[r²SCAN] AuAsS4 in C2/c, monoclinic: atomic volume = 24.5 Å3/atom
[PET-MAD-S 1.6 (machine-learned potential)] SnGe10C3 in Imm2, orthorhombic: atomic volume = 18.8 Å3/atom
[MEAM (force field)] MnFe2Ni8 in C2/m, monoclinic: atomic volume = 11.3 Å3/atom
[GGA-PBEsol] PbCd2SSe2 in Imm2, orthorhombic: atomic volume = 30.2 Å3/atom
[GGA-PBEsol] YCdAl in P6_3/mmc, hexagonal: atomic volume = 22.1 Å3/atom
[GGA-PBEsol] CoCuBi3 in P6_3mc, hexagonal: atomic volume = 22.2 Å3/atom
[r2SCAN+D3(BJ)] Cu2V2Se3S3 in Pm, monoclinic: atomic volume = 17.8 Å3/atom
[HSE] Y6Rh2Al5GaGe4 in Amm2, orthorhombic: atomic volume = 19.5 Å3/atom
[PET-OMat-S (machine-learned potential)] CeNi in Cmcm, orthorhombic, +1% uniaxial strain parallel to [010]: atomic volume = 20.2 Å3/atom
[GGA-PBEsol] rhombohedral LaCoO3, -0.5% equibiaxial strain in (0001): atomic volume = 10.7 Å3/atom [measured: unstrained LaCoO3 (Pm-3m): volume 11.15 Å³/atom (diffraction)]
[GGA-PBEsol] MgZrCoRh in P-42m, tetragonal: atomic volume = 15.1 Å3/atom
[MACE-MPA-0 (machine-learned potential)] Mn2NiGa3 in P4/mmm: atomic volume = 13.4 Å3/atom
[HSE] MgCdY6Zn4 in P4/mmm, tetragonal: atomic volume = 24.4 Å3/atom
[r²SCAN] stannite Cu2ZnSiS4, -0.8% equibiaxial strain in (110): atomic volume = 17.7 Å3/atom [measured: unstrained Cu2ZnSiS4 (Pmn21): volume 18.26 Å³/atom (296 K, diffraction)]
[r²SCAN] CsCuAs in C2/m, monoclinic, -1.5% equibiaxial strain in (100): atomic volume = 30.8 Å3/atom
[GGA-PBEsol] PtNi in R-3m, spins alternating (11-20) planes: atomic volume = 12.9 Å3/atom
[SevenNet-l3i5 (machine-learned potential)] RuCu3Al in I4mm, tetragonal: atomic volume = 12.9 Å3/atom
[GGA-PBEsol] PbSrCrSnO6 in F-43m, cubic: atomic volume = 12.3 Å3/atom
[HSE] ordered GaAs0.75P0.25 in P-43m, cubic: atomic volume = 22.2 Å3/atom
[HSE] Mg7Sn in P-6m2, hexagonal: atomic volume = 22.7 Å3/atom
[r²SCAN] NaDyO2 in R-3m, rhombohedral: atomic volume = 13.8 Å3/atom
[GGA-PBEsol] AgZnNbO4 in I-4, +1.5% biaxial strain in the (001) plane: atomic volume = 16.2 Å3/atom
[SG4] Cd3Be2Se5 in Imm2, orthorhombic: atomic volume = 22.9 Å3/atom
[r²SCAN] Zn2CdTe3 in Cmc2_1, orthorhombic: atomic volume = 30.6 Å3/atom
[HSE06+D3(BJ)] GaSbSe2Te in P3m1, trigonal: atomic volume = 24.3 Å3/atom
[PET-OMat-S (machine-learned potential)] Mg4ZrScFe2Rh8 in I4/mmm, tetragonal: atomic volume = 15.1 Å3/atom
[r²SCAN] Nb5Ir in Cmmm, orthorhombic, under an applied pressure of 12 GPa: atomic volume = 16.3 Å3/atom
[r²SCAN] CoAgCuAl5 in P3m1, trigonal: atomic volume = 14.8 Å3/atom
[r²SCAN] PbZr5C3Ge3 in P3m1, trigonal: atomic volume = 20.8 Å3/atom
[GGA-PBEsol] Ti3Mo in I4/mmm, tetragonal: atomic volume = 16.0 Å3/atom
[GGA-PBEsol] Rh2O3(II)-type Fe2O3, -0.75% equibiaxial strain in (100) (remark: doubtful): atomic volume = 8.1 Å3/atom [measured: unstrained Fe2O3 (R-3c): volume 10.04 Å³/atom (diffraction)]
[GGA-PBEsol] Mg2Zn3Te2O3 in P1, triclinic: atomic volume = 17.1 Å3/atom